Simulation summary

YCo2Ga2 (space group No. 129), (100) surface plane, d_slab = 6.0 Å
functional: HSE06 hybrid DFT
workfunction: 4.01 eV

CaY3 (space group No. 194)
functional: DFT-LDA
electronic density of states near the Fermi level (within about 0.2 eV): 2.148 states/eV per atom

Cd3HgTe4 (space group Amm2), In substituting for Hg, 1 in 4
functional: HSE06 hybrid DFT
remark: doubtful: it includes the strain energy of another functional's geometry
energy of substitution: 0.43 eV

RbSiH3 (space group P21/m), neutral H vacancy (site 1 of 2), 30-atom cell
functional: TASK
total spin moment per cell: 0.998 μB
maximum local spin moment: 0.287 μB

Ti2Cr2C3 (space group No. 12)
functional: SevenNet-0 (machine-learned potential)
bulk elastic modulus: 162 GPa

CdSn5TeS5 (space group Cm)
functional: GW (G0W0 from r2SCAN)
calculated energy band gap: 1.03 eV

Cs8AgAu3Bi4 (space group No. 12)
functional: PBE0
calculated energy band gap: 1.94 eV

Ge4Sb2Te5Se (space group Pm)
functional: r2SCAN+rVV10
mean atomic volume: 29.5 Å3/atom

RbKSb2S4 (space group No. 5), substitutional Ge impurity at the Sb site (site 2 of 2), 1 out of 8
functional: DD-r2SCANH
calculated largest gap near E_F: 2.137 eV
calculated occupied-unoccupied gap: 2.137 eV
total spin moment per cell: 1 μB
maximum local spin moment: 0.241 μB

Hf2RhAu3 (space group No. 99)
functional: HSE06 hybrid DFT
electronic density of states near the Fermi level (within about 0.4 eV): 0.337 states/eV per atom

Rb2CdSbH (space group No. 11), (010) surface plane, d_slab = 9.4 Å
functional: vdW-DF2
remark: doubtful: it includes the strain energy of another functional's geometry
surface energy per unit area: 0.30 J/m2

cubic STO, substitutional Zr impurity at the Sr site, 25% Zr-doped
functional: M06-SX
remark: doubtful: the cells may differ in a second way, such as a distortion that only some of them made, so their differences needn't come from the stated change
calculated largest gap near E_F: 3.055 eV
calculated occupied-unoccupied gap: 0.671 eV
total spin moment per cell: 2 μB
maximum local spin moment: 0.761 μB
observed: undoped SrTiO3 (Pm-3m): band gap = 3.2 eV (bulk)

InAl5As6 (space group No. 5), (100) surface plane, d_slab = 6.1 Å
functional: HSE06 hybrid DFT
ionisation energy: 5.86 eV

ZnO (space group P3m1), Al substituting for Zn (site 4 of 5), 1 in 15
functional: DFT-LDA
calculated largest gap near E_F: 0.661 eV
calculated occupied-unoccupied gap: 0.000 eV
observed: undoped ZnO (P63mc): band gap = 3.2 eV (300 K)

Hf2NbSb (space group No. 123), substitutional Ti impurity at the Nb site, 1 out of 8
functional: r2SCAN+SOC
electronic density of states near the Fermi level (within about 0.4 eV): 0.667 states/eV per atom

AuAg3In (space group No. 160)
functional: r2SCAN meta-GGA
mean atomic volume: 18.5 Å3/atom

Ca2BiF (space group P21/c), (001) surface, 10.3 Å film
functional: HSE06 hybrid DFT
electron affinity: 2.28 eV

KCdSbCl6 (space group No. 149), (11-20) surface plane, d_slab = 6.8 Å
functional: DFT (PBEsol)
ionisation energy: 7.22 eV

Mo4S2Se3Te3 (space group No. 1), substitutional I impurity at the Te site (site 2 of 3), 1 out of 6
functional: HSE06+D3(BJ)
calculated largest gap near E_F: 1.014 eV
calculated occupied-unoccupied gap: 0.000 eV

HfOsP (space group No. 157), neutral vacancy on the P sublattice (next to 3 Hf and 6 Os), 27-atom supercell
functional: MS2
electronic density of states near the Fermi level (within about 0.4 eV): 0.371 states/eV per atom

CrIr4, (110) film, about 8 Å thick ({210} on the underlying cubic axes), with Ni for the outermost Ir
functional: SCAN+rVV10
remark: doubtful
workfunction: 4.99 eV

Sc4SSe5 (space group C2/m), neutral Sc vacancy (next to 1 S and 5 Se), 30-atom cell
functional: HSEsol
electronic density of states near the Fermi level (within about 0.4 eV): 0.098 states/eV per atom

double perovskite cesium sodium yttrium chloride
functional: DFT (PBEsol)
a-axis length: 10.65 Å
D_calc: 3.246 g/cm^3
⟨d_NN⟩: 2.847 Å
mean Cs–neighbor distance (12 nearest neighbors): 3.766 Å
observed: a = 10.732 Å (elpasolite (cubic K2NaAlF6 type), powder X-ray diffraction)

Hf3TaRu2 (space group No. 123), substitutional W impurity at the Hf site (13-fold site), 1 out of 12
functional: r2SCAN meta-GGA
a-axis length: 3.227 Å
c-axis lattice parameter: 10.15 Å
average distance from the impurity site to the 13 nearest atoms: 2.985 Å
relative change in mean atomic volume: -1.333 %

AgAlS2 (silver aluminium sulfide) (space group No. 166), (11-20) surface plane, d_slab = 12.3 Å
functional: HSE06 hybrid DFT
calculated energy band gap: 2.70 eV
observed: bulk AgAlS2 (I-42d): band gap = 3.13 eV (single crystal, room-temperature gap)

CuAl2Se3I (space group No. 8), (010) surface plane, d_slab = 5.8 Å
functional: r2SCAN meta-GGA
⟨d_NN⟩: 2.335 Å
film thickness measured between the outermost atomic centers: 5.397 Å
smallest interatomic separation: 2.251 Å

ordered GaAs0.8Sb0.2 (space group No. 119), (100) surface plane, d_slab = 8.1 Å
functional: DFT (PBEsol)
surface energy per unit area: 0.64 J/m2

Zr4AuSnC2 (space group No. 187), neutral C self-interstitial, 32-atom simulation cell, with respect to the elemental phases
functional: r2SCAN+SOC
formation energy: 0.94 eV

PdIn (space group No. 12)
functional: r2SCAN meta-GGA
electronic density of states near the Fermi level (within about 0.4 eV): 0.353 states/eV per atom

Ga2BN3 (space group No. 44)
functional: HSE06 hybrid DFT
calculated energy band gap: 4.10 eV

CaPt3Cu2 (space group No. 191)
functional: r2SCAN+D3(BJ)
electronic density of states near the Fermi level (within about 0.4 eV): 0.538 states/eV per atom

Ti3Cu (space group Pm-3n), neutral Ti vacancy, 32-atom cell
functional: r2SCAN+D3(BJ)
electronic density of states near the Fermi level (within about 0.4 eV): 1.134 states/eV per atom